We ran PET-MAD-S 1.6 (machine-learned potential) on chalcopyrite CuAlS2 ((001) biaxial strain, ε = +1%) and found that its average volume per atom is 18 Å3/atom. In the lab, unstrained CuAlS2 (I-42d) shows a volume of 18.38 Å³/atom (diffraction).
We ran DFT-PBEsol on BaLa2Fe (space group R-3m, #166) and found that its average volume per atom is 34 Å3/atom.